Measurements on Se (P3121) find a bulk modulus of 9.1 GPa (hexagonal, 298 K). When elemental selenium in P3121 is calculated with LDA, the bulk modulus B0 is 46 GPa.
When AlGa2PAs2 in Imm2 is calculated with HSE06@PBE, the computed direct band gap is 1.835 eV.
We ran PBEsol on GaAl2P3 in P3m1 and found that its Voigt–Reuss–Hill shear modulus is 48.00 GPa, its E_Hill is 121.5 GPa, its single-crystal elastic constant C11 is 159.4 GPa, its single-crystal elastic constant C12 is 54.52 GPa and its single-crystal elastic constant C13 is 44.87 GPa.
As measured, MgS (Fm-3m) has a volume of 17.61 Å³/atom (diffraction). When magnesium monosulfide in P63mc is calculated with PET-MAD-S 1.6 (machine-learned potential), the mean atomic volume is 22.7 Å³ per atom.
We ran GLLB-SC on osmium diantimonide in Pnnm (+2% strain along [100], no Poisson relaxation) and found that its hole eff. mass (directional harmonic avg.) is 0.375 m0.
When aragonite-type barium carbonate is calculated with LDA, the CBM effective mass is 0.90 m0.
We ran PET-OMAD-S+D3(BJ) (machine-learned potential) on AlGa3In2Sb6 in P3m1 (applied [1-100]–[11-20] shear of +1.5%) and found that its E(ε) − E(0) is 0.512 meV per atom and its τ is 0.376 GPa.
When LaNaTe2 in R-3m is calculated with LDA, the formation enthalpy is -1.39 eV/atom.
We ran PBEsol on a free-standing 2D crystal of Mo2Se3Te and found that its CBM effective mass is 0.62 m0.
When TiSSe in R3m (lattice parameters set to MoSSe values) is calculated with PBE+D3(BJ), the mean nearest-neighbour distance is 2.429 Å and the average distance from the Ti site to its 6 nearest neighbors is 2.457 Å.
When Sc2Sb2Te3 in R-3m is calculated with PBE+D3(BJ), the mean atomic volume is 28.0 Å³ per atom.
When In2PAs in R-3m is calculated with GFN1-xTB (tight binding), the mean atomic volume is 19.6 Å³ per atom.
We ran PET-OMat-S (machine-learned potential) on L12 Zn3Ti in Pm-3m and found that its lowest optical phonon frequency at Γ (imaginary shown as negative) is 140.8 cm-1.
When W3Mo5N8 in P-6m2 (at 10 GPa) is calculated with PBEsol, the mean atomic volume is 9.7 Å³ per atom.
When Ga3PAs2 in Cm (+2% strain along [010], no Poisson relaxation) is calculated with PBE, the mean nearest-neighbour distance is 2.438 Å, the smallest first-neighbour distance of arsenic is 2.462 Å and the longest As–neighbour distance in the first coordination sphere is 2.528 Å.
We ran vdW-DF on Zn2Pb2Se3Te in Pm and found that its CBM effective mass is 0.16 m0.
When olivine sodium manganese orthophosphate is calculated with r2SCAN, the net spin moment is 0.00 μB/atom.
When Ga2InP3 in Cm (uniaxially strained by +0.75% along [100]) is calculated with PBEsol, the CBM effective mass is 0.16 m0.
As measured, IrSb3 (Im-3) has a longitudinal speed of sound of 4675 m/s (skutterudite, 298 K, ultrasonic), a transverse speed of sound of 2717 m/s (skutterudite, 298 K, ultrasonic) and a Debye temperature of 303 K (skutterudite). When IrSb3 in Im-3 is calculated with PET-OMAD-S (machine-learned potential), the isotropic aggregate VP is 4.363 km s⁻¹, the vt (polycrystal) is 2.486 km s⁻¹ and the θD from the mean sound velocity is 281.5 K.
When CoIr in R-3m (+1.6% strain along [11-20], no Poisson relaxation) is calculated with PBE (remark: not the ground state), the net spin moment is 0.88 μB/atom.
We ran HSE03 on RbMg4ScAs4 in P2/m (+1% biaxial strain in the (001) plane) and found that its computed direct band gap is 1.043 eV.
We ran PBE on InAuO2 in P3m1 and found that its density of states within about 0.2 eV of the Fermi energy is 0.517 states/eV per atom and its average electron speed at the Fermi level is 1.121 10⁵ m/s.
When yttrium orthotantalate in P-4m2 (4.5 GPa) is calculated with PBE, the hole eff. mass (directional harmonic avg.) is 1.342 m0.
We ran SevenNet-l3i5 (machine-learned potential) on TaSiC2 in P63mc (remark: without LO-TO splitting) and found that its maximum zone-center phonon frequency (no LO-TO splitting) is 742 cm-1.
We ran PBEsol on cubic perovskite LaScO3 and found that its formation enthalpy is -3.44 eV/atom.
When indium orthoniobate in I-4m2 is calculated with PBEsol, the Voigt–Reuss–Hill shear modulus is 37.78 GPa, the E_Hill is 105.5 GPa, the single-crystal elastic constant C11 is 316.2 GPa, the single-crystal elastic constant C12 is 112.3 GPa and the single-crystal elastic constant C13 is 139.4 GPa.
When PbSn2Te3 in P-3m1 is calculated with PBEsol, the formation enthalpy is -0.34 eV/atom.
We ran PET-MAD-S 1.6 (machine-learned potential) on TiNb2TaN4 in R3m and found that its mean atomic volume is 10.5 Å³ per atom.
We ran PBEsol on tetragonal Ni2BaAs2 in I4/mmm (uniaxially strained by -1.2% along [110]) and found that its density of states within about 0.2 eV of the Fermi energy is 0.760 states/eV per atom, its E(ε) − E(0) is 0.385 meV per atom and its applied uniaxial stress (σ > 0 for tension) is -0.576 GPa.
When CaF2-type cobalt disilicide is calculated with PBEsol, the density of states within about 0.2 eV of the Fermi energy is 0.349 states/eV per atom and the average electron speed at the Fermi level is 7.438 10⁵ m/s.
When silicon(IV) oxide in P1 (+2% biaxial strain in (001), no Poisson relaxation) is calculated with PBEsol, the mean nearest-neighbour distance is 1.629 Å, the smallest first-neighbour distance of oxygen is 1.617 Å and the longest O–neighbour distance in the first coordination sphere is 1.652 Å.
We ran MACE-MPA-0 (machine-learned potential) on PtPdTe2 in P-3m1 and found that its single-crystal elastic constant C44 is 13.16 GPa, its Poisson's ratio from the Hill-averaged bulk and shear moduli is 0.420, its isotropic aggregate VP is 3.569 km s⁻¹, its vt (polycrystal) is 1.327 km s⁻¹ and its θD from the mean sound velocity is 158.7 K.